First-principles data

GaTi<sub>2</sub>Sc<sub>2</sub>Ge (space group P4mm), 1/1 superlattice by AM05 (remark: doubtful: the run may have ended in a false, metastable or unconverged electronic or spin state) -> magnetization M 0.00 μB per atom
Ru<sub>2</sub>V<sub>5</sub>Ta<sub>5</sub> (space group Pmmm), 1/1 superlattice by MS-PBEl -> density of states within about 0.4 eV of the Fermi energy 0.945 states/eV per atom
RhPtCa<sub>2</sub>Si<sub>2</sub> (space group P-4m2), 1/1 superlattice by LAK -> cell volume per atom 20.0 Å^3/atom
ordered Sr<sub>0.5</sub>Ca<sub>0.5</sub>NbO<sub>3</sub> (space group P4/mmm), 1/1 superlattice by HSE06 (remark: doubtful: it includes the strain energy of another functional's geometry) -> E<sub>form</sub> -2.82 eV atom⁻¹
AgBaSb (space group P6<sub>3</sub>/mmc) by HSE06 -> cell volume per atom 31.9 Å^3/atom [observed: volume 30.99 Å³/atom (diffraction)]
FeNb<sub>2</sub> (space group I4/mmm) by MACE-MPA-0 (machine-learned potential) -> E<sub>form</sub> -0.01 eV atom⁻¹
zinc-blende mercury(II) selenide by SG4 -> polycrystalline longitudinal sound velocity 2.948 km/s, shear sound speed (polycrystalline) 1.330 km/s, Debye temperature Θ<sub>D</sub> from the average sound velocity 145.3 K [observed: Debye temperature 152 K (zinc blende, from elastic constants)]
BaAuGa (space group Pnma) by HISS -> cell volume per atom 26.1 Å^3/atom